Task: estimate the optPBE-vdW result for the (010) monoclinic Ca3Sc2HfAs6 surface [C2/m] (t_film = 11.8 Å).
Answer: ionization potential 4.30 eV

Q: What does r²SCAN give for the (010) surface of HgSnS [P21/m] (6.0 Å film) (remark: doubtful)?
A: The ionization potential is 5.02 eV.

Task: estimate the r²SCAN result for the (110) surface of PbZrF6 [Cmme] (12.5 Å film).
Answer: ionization potential 8.80 eV

Q: What does vdW-DF3-opt2 give for the (001) orthorhombic KLiCu2Br4 surface [I222] (t_film = 4.2 Å)?
A: The ionization potential is 5.66 eV.

Task: estimate the PBEsol result for the (010) orthorhombic Ca4AuAgN2 surface [Amm2] (t_film = 7.0 Å).
Answer: ionization potential 3.22 eV

Task: estimate the HISS result for the (11-20) rhombohedral NaYSSe surface [R3m] (t_film = 4.0 Å).
Answer: ionization potential 6.49 eV

Task: estimate the HISS result for the (010) orthorhombic Sc3Ga2N5 surface [Immm] (t_film = 6.7 Å).
Answer: ionization potential 4.85 eV

Task: estimate the HISS+SOC result for the (11-20) trigonal In2Ga2PSb3 surface [P3m1] (t_film = 6.5 Å).
Answer: ionization potential 5.47 eV

In the lab, Sb2Se3 (orthorhombic, Pbnm setting, Pnma) shows an ionisation energy of 5.13 eV ((100) face, XPS valence band edge and secondary electron cut-off).
Task: estimate the HSE06 result for the (010) monoclinic antimony(III) selenide surface [P21/m] (t_film = 8.0 Å).
Answer: ionization potential 5.53 eV

Q: What does PBEsol give for the (001) surface of CdSnO3 [Pnma] (11.0 Å film)?
A: The ionization potential is 6.66 eV.

Q: What does TASK give for a slab cut parallel to the (001) plane of sodium monophosphide (~10 Å thick, outermost Na replaced by Li)?
A: The ionization potential is 3.44 eV.

Q: What does PBEsol give for the (11-20) surface of V2O3 [R-3] (7.2 Å film)?
A: The ionization potential is 4.37 eV.